Simulation summary

Task: estimate the r²SCAN+U result for Sr4NiO5 (P4/m).
Answer: cell volume per atom 15 A^3/atom

Q: What does r²SCAN+rVV10 give for CuP2 (P21/c)?
A: The cell volume per atom is 16 A^3/atom.
As measured, it has a volume of 16.14 Å³/atom (diffraction).

Q: What does DFT (r2SCAN) give for NbAuSn2 (P21/m)?
A: The cell volume per atom is 22 A^3/atom.

Task: estimate the r²SCAN+rVV10 result for AgMo(PO4)F2 (Cmcm, No. 63).
Answer: cell volume per atom 14 A^3/atom